DFT results

Within DFT-PBE, an atomically thin sheet of CdH2O2 is found to have an average in-plane Young's modulus of the sheet of 34.18 N/m.

Measurements on unstrained BaTiO3 (Pm-3m) find a volume of 13.14 Å³/atom (298 K, diffraction). cubic BaTiO3 in Pm-3m (-3% biaxial strain in the (111) plane) was studied in DFT-PBEsol, where its average volume per atom equals 12.1 Å³ per atom.

Within PBE+D3(BJ), InGaSeTe in Cm, monoclinic is found to have a minimum first-shell coordination distance d_min of Se of 2.520 angstrom and a largest Se–ligand distance in the first coordination shell of 2.654 angstrom.

Within GW (G0W0 from PBE), ordered Ga0.5Al0.5N in P3m1, trigonal is found to have a theoretical lowest direct band-gap energy E_dir of 4.284 eV.

Within DFT-PBE, In2O3 in Pbcn, orthorhombic is found to have an E − E(Ia-3) of 50.44 meV/atom.

Within r2SCAN+D3(BJ)-ATM, MgTiO3 in P4mm, tetragonal (remark: doubtful) is found to have a directionally averaged hole effective mass (harmonic mean) of 1.381 m_e.

Within DFT-PBE, a sheet of WMoS4 (-1% biaxial strain in its plane) is found to have an electron affinity of 4.01 eV.

Within r2SCAN+rVV10, inverse perovskite Ca3PbO is found to have a heat of formation of -1.77 eV atom⁻¹.

In experiments on RbBr (Fm-3m), the band gap is 7.4 eV (rocksalt). rock-salt RbBr in Fm-3m, cubic was studied in DFT (LDA), where its theoretical band gap equals 4.31 eV.

TiVHg in I4mm, tetragonal (on the lattice of ScVHg) was studied in DFT-PBE, where its spin polarisation in the vicinity of the Fermi level equals 4.80 % and its maximum local spin moment equals 0.704 μB.

Si8C7Ge in Pm, monoclinic was studied in PET-OMat-S (machine-learned potential), where its heat of formation equals -0.05 eV atom⁻¹.

ZrCrN2 in P-3m1, trigonal (on the lattice of ZrMoN2) was studied in DFT (r2SCAN), where its mean density of states in a window of roughly ±0.2 eV centred on E_F equals 0.309 states/eV per atom, its spin polarisation in the vicinity of the Fermi level equals 26.25 % and its maximum local spin moment equals 2.385 μB.

An atomically thin sheet of HfSSe was studied in DFT-PBEsol, where its theoretical lowest direct band-gap energy E_dir equals 0.716 eV.

Within MACE-MPA-0 (machine-learned potential), CuNi4FeS8 in F-43m, cubic is found to have a lowest zone-center optical phonon frequency (negative if imaginary) of 113.6 cm-1.

Li2NbBiO6 in R-3, rhombohedral (+3% biaxial strain in the (0001) plane) was studied in DFT-PBE, where its average volume per atom equals 11.9 Å³ per atom.

W3ReSe2Te6 in Pm, monoclinic was studied in r2SCAN+D3(BJ), where its average volume per atom equals 25.0 Å³ per atom.

Within WC, Sn2GeSiO8 in Cmm2, orthorhombic is found to have a theoretical lowest direct band-gap energy E_dir of 1.431 eV.

Within PBE+D4, TlGaSSe in P3m1, trigonal (remark: doubtful: it includes the strain energy of another functional's geometry) is found to have a heat of formation of -0.37 eV atom⁻¹.

Within DFT (LDA), HfTa2WC4 in R3m, rhombohedral is found to have a heat of formation of -0.64 eV atom⁻¹.

ordered ZnSe0.5Te0.5 in P3m1, trigonal was studied in DFT-PBE, where its average volume per atom equals 26.5 Å³ per atom.

Within DFT-PBEsol, Sr2ZrHfO6 in Amm2, orthorhombic (at 2 GPa) is found to have a lattice constant a of 8.191 angstrom, a b of 5.790 angstrom, a cell parameter along the c axis of 5.820 angstrom, a density ρ of 6.510 g/cm3, a mean NN distance of 2.156 angstrom and an average nearest-neighbor distance at the 4-coordinate Hf site of 2.032 angstrom.

ordered Ta0.5Nb0.5Co3 in P4/mmm, tetragonal was studied in DFT-PBEsol (remark: doubtful), where its mean density of states in a window of roughly ±0.2 eV centred on E_F equals 0.987 states/eV per atom.

NiCr2Se4 in Fd-3m (+1.5% uniaxial strain along [001]) was studied in DFT-PBE (remark: doubtful), where its mean density of states in a window of roughly ±0.4 eV centred on E_F equals 0.552 states/eV per atom, its spin polarisation in the vicinity of the Fermi level equals 56.92 %, its maximum local spin moment equals 2.786 μB, its energy difference ΔE with respect to the unstrained lattice equals 0.693 meV/atom and its uniaxial tensile stress (negative in compression) equals 0.889 GPa.

Within DFT-PBE, VFe3N in Pm-3m, cubic (remark: doubtful) is found to have a lattice constant a of 3.763 angstrom, a density ρ of 7.247 g/cm3 and a mean NN distance of 2.037 angstrom.